NbO2 (I41/amd) by GGA-PBEsol → V/N 11.6 Å³/atom [observed: NbO2 (I41/a): volume = 11.69 Å³/atom (diffraction)]
MoRu$_{11}$ (No. 155), ε_[1-100] = -0.5%, uniaxial by GGA-PBE → V/N 13.9 Å³/atom
GeSi$_{3}$C$_{3}$Sn (No. 156) by GFN1-xTB (tight binding) → V/N 14.2 Å³/atom
wurtzite CdS (No. 186), at a pressure of 4 GPa by Stillinger-Weber (force field) → V/N 23.4 Å³/atom [observed: CdS (P63mc) at ambient pressure: volume = 25.12 Å³/atom (diffraction)]